First-principles data

r2SCAN gives Ni₁₅Sn₄Zr [P4/mmm, tetragonal] an enthalpy of formation of -0.2 eV/atom.
r2SCAN predicts that GaAlSb2 [R3m] has a density of 4.84 g/cc, an E_hull (compound itself excluded from the hull) of 2 meV atom⁻¹ and an E_coh per atom of 3.13 eV/atom.
r2SCAN gives ordered Ba₀.₇₅Ca₀.₂₅O(100) surface [Amm2, orthorhombic] a surface energy per unit area of 0.4 J m-2.
derived from G0W0@HSE06 gives Ge₂Se₅Sr₂ [P2₁/c, monoclinic] a G₀W₀ quasiparticle gap opening relative to HSE06 of 0.54 eV.
r2SCAN gives Ba3Si6O9N4 [P3] a density of 4.18 g/cc, an E_hull (compound itself excluded from the hull) of -14 meV atom⁻¹ and an E_coh per atom of 6.22 eV/atom.
r²SCAN+U predicts that CrCsF₆Mn [Imma, orthorhombic] has an average volume per atom of 16 A^3/atom.
the RPA on a reaction (on r²SCAN's orbitals) gives IrZr₄ [P-42₁c, tetragonal] (reaction: uptake_H2) a RPA-calculated energy liberated on incorporation of H₂ of 2.66 eV per molecule.
r2SCAN predicts that LaRuSi₃ [I4mm, tetragonal] has an average volume per atom of 18 A^3/atom.
r²SCAN+U gives LiVF5 [C2/c] (remark: the magnetic order is undecided) a largest atom-resolved magnetic moment of 0.77 Bohr magnetons, a magnetization of 0.14 T and a ferromagnetic stabilization energy relative to the lowest competing magnetic order of 0.0 meV per magnetic atom.
r2SCAN predicts that NTiV(110) surface [P4/nmm, tetragonal] has a work function of 4.0 eV.
r2SCAN gives Ca₅Se₈Y₃ [R-3m, rhombohedral] an incompressibility of 63 GPa.
r²SCAN+rVV10 predicts that silver metasilicate (Ag₂SiO₃) [P2₁2₁2₁, orthorhombic] has a density of 6.11 g/cc, an E_hull (compound itself excluded from the hull) of 9 meV atom⁻¹ and an E_coh per atom of 4.88 eV/atom. In the lab, it shows a density of 6070 kg/m³ (orthorhombic).
vdW-DF-cx gives ordered Cd₀.₅Zn₀.₅SnSb₂ [I-4, tetragonal] an average volume per atom of 33 A^3/atom.
r2SCAN predicts that RhGeO2 [R-3m] has an enthalpy of formation of -0.7 eV/atom.
HSE06 gives AlCOY [R-3m, rhombohedral] a theoretical bandgap energy of 1.3 eV.
r2SCAN predicts that B₂CCeRh₂ [I4/mmm, tetragonal] has a largest atom-resolved magnetic moment of 0.55 Bohr magnetons, a magnetization of 0.00 T, an absolute value of the spin polarization at EF of 0.00 % and a ferromagnetic stabilization energy relative to the lowest competing magnetic order of -12 meV per magnetic atom.
r2SCAN predicts that rock-salt rubidium bromide [Fm-3m, cubic] has a theoretical minimum direct band gap of 4.89 eV. Experimentally, RbBr (Fm-3m) has a band gap of 7.5 eV (at an uncertain temperature).
r2SCAN predicts that BiF₆NaRb₂ [Fm-3m, cubic] has a shear modulus G of 19 GPa and a Young's modulus of 50 GPa.
HSE06 gives bixbyite-type vanadium sesquioxide a largest atom-resolved magnetic moment of 1.54 Bohr magnetons, a magnetization of 0.00 T and a ferromagnetic stabilization energy relative to the lowest competing magnetic order of -12 meV per magnetic atom. Experimentally, V2O3 (Ia-3) has an ordered moment of 0.71 μB (cubic bixbyite, for V, 4 K, neutron powder diffraction).
r2SCAN predicts that ordered Mg₀.₂₅Zn₀.₇₅O(100) surface [Pm-3m, cubic] has a surface energy per unit area of 0.9 J m-2.
r²SCAN+U+rVV10 gives BO₆V₃ [Pnma, orthorhombic] a density of 4.50 g/cc and an E_hull (compound itself excluded from the hull) of 0 meV atom⁻¹.
r2SCAN gives MgO₅Sn₂ [C2/c, monoclinic] an average volume per atom of 12 A^3/atom.
r²SCAN0 predicts that calcium zirconate (CaZrO₃) [R3c, rhombohedral] has a magnetic moment of 0.0 μ_B/atom.
r2SCAN predicts that CrF₆Sc [Fm-3m, cubic] (remark: the magnetic order is undecided) has a largest atom-resolved magnetic moment of 2.39 Bohr magnetons and a magnetization of 0.29 T.